DFT results

compound	symmetry	system	theory	remark	result	observed
ZrTi	P-3m1	(10-10) surface, 10.5 Å film	optB86b-vdW	-	theoretical band gap 0.0 eV	-
In2Al2AsSb3	Pmm2	Ti at the In position (next to 2 As and 2 Sb), 1 out of 8	PBEsol	-	cell parameter a 4.358 Å; unit-cell parameter b 4.412 Å; lattice parameter c 12.44 Å; average distance from the impurity site to the 4 nearest atoms 2.612 Å; volume change per atom -0.832 %	-
cubic antiperovskite Ca3PbO	-	-	HSE06	-	theoretical band gap 0.5 eV	-
MoSeTe	P-6m2	Cl substituting for Se, 1 in 8	LDA	doubtful: it includes the strain energy of another functional's geometry	substitutional energy 0.5 eV	-
Si2CGe(010) surface	Cm	film thickness 3.4 Å	PBEsol	-	E_surf 0.9 J/m²	-
HfTiBN	R3m	-	PBEsol	-	electronic DOS in a window of about ±0.4 eV centered on the Fermi energy 0.251 states/eV per atom	-
silver subfluoride (Ag2F)	P-3m1	Cd substituting for Ag, 1 in 18	PBEsol	-	electronic DOS in a window of about ±0.4 eV centered on the Fermi energy 0.141 states/eV per atom	-
chalcopyrite magnesium silicon phosphide	-	-	PBEsol	-	theoretical band gap 1.1 eV	band gap 2.34 eV (chalcopyrite, UV-vis-NIR transmittance)
Ge2SnSi3N8	Cm	-	PET-OMat-S (machine-learned potential)	-	ΔE_f -0.3 eV atom⁻¹	-
L11 NiCu(10-10) surface	R-3m	film thickness 5.7 Å	PET-OMat-S (machine-learned potential)	-	E_surf 2.1 J/m²	-
Fe2CoPt(010) surface	Immm	film thickness 6.4 Å	PBE	-	E_surf 1.9 J/m²	-
ordered Ge0.5Si0.5O2(100) surface	Cmmm	film thickness 12.1 Å	PBE+D3(BJ)	-	theoretical band gap 2.9 eV	-
YScN2	P4/mmm	-	PBEsol	-	arithmetic mean of the Voigt and Reuss shear moduli 138.8 GPa; E_Hill 331.4 GPa; Poisson's ratio (Voigt–Reuss–Hill average) 0.193; longitudinal sound speed in the polycrystalline material 8.367 km s⁻¹; isotropic aggregate V_S 5.159 km s⁻¹; Debye temperature Θ_D from the average sound velocity 722.8 K	-
zirconium oxide	Ccce	Bi at the Zr position, +2% biaxial strain in the (110) plane, 1/8 doping	PBEsol	-	substitutional energy 7.9 eV	-
InGa3Al4P6As2	Cm	-	PBEsol	-	electron effective mass 0.20 m_e	-
Zr2SSe2Te	Pm	-	MACE-MPA-0 (machine-learned potential)	doubtful: it includes the strain energy of another functional's geometry	ΔE_f -1.2 eV atom⁻¹	-
LuScSi2O7	C2	F substituting for O (site 3 of 4), 1 in 21	RPBE	doubtful: it includes the strain energy of another functional's geometry	substitutional energy 2.2 eV	-
zinc-blende GaP	F-43m	(110) surface, 15.4 Å film	r2SCAN	-	ionization energy 5.6 eV	ionisation energy 5.95 eV ((110) face)
ordered Al1.5In0.5O3	R3	-	RPBE	doubtful: it includes the strain energy of another functional's geometry	ΔE_mix vs. R-3c In2O3 and R-3c Al2O3 55.30 meV atom⁻¹	-
MoSSe	Pm	-	PBE+D3(BJ)	-	theoretical band gap 0.7 eV	MoSSe (P3m1): optical gap 1.68 eV (film, 1 layer, photoluminescence)
Sn2GeCSi8	Cm	-	LDA	doubtful: it includes the strain energy of another functional's geometry	ΔE_mix vs. Cm SnGeSi4 and Cm SnCSi4 30.40 meV atom⁻¹	-
RuSbS	P21/c	-	HSE06	-	theoretical band gap 1.7 eV	-
Ta3Mo3N4(110) surface	P4mm	film thickness 4.3 Å	PBE	-	mean distance to the closest neighbouring atom 2.105 Å; slab thickness between the outermost nuclei 2.528 Å; minimum nearest-neighbour distance 2.048 Å	-
InAl2Sb3	I-4m2	neutral H interstitial, supercell of 30 atoms	TPSS	-	theoretical largest energy gap near the Fermi level 0.573 eV; theoretical HOMO-LUMO gap 0.166 eV	-
Tl2Ga2Te3Se	Fmm2	-	PW91	-	theoretical band gap 0.3 eV	-
Ga2AlP3	C222	Cd at the Ga position (site 1 of 3), 1 out of 8	PBE	doubtful	total magnetic moment per cell 0.174 Bohr magnetons; maximum spin magnetic moment on a single atom 0.017 Bohr magnetons	-
Heusler MnNi2Sb	Fm-3m	-	PBEsol	-	cell parameter a 5.969 Å	a = 6.001 Å
M'-yttrium tantalate(010) surface	P2/c	film thickness 5.5 Å	PBEsol	doubtful: it includes the strain energy of another functional's geometry	E_surf 0.7 J/m²	-
LuGaB4	Cmmm	-	r2SCAN	-	theoretical band gap 0.0 eV	-
BaCaZr2O6(100) surface	Imm2	film thickness 11.7 Å	LDA	-	ionization energy 5.8 eV	-
orthorhombic GeS	Pnma	sheet, 2 layers	HSE06@PBE	-	theoretical band gap 2.1 eV	GeS (Pnma): band gap 1.6 eV (nanostructure, 60 layers, absorption edge)
ScIn2GaO6	R3	Sn at the Ga position, 1 out of 4	PBE	-	substitutional energy 1.5 eV	-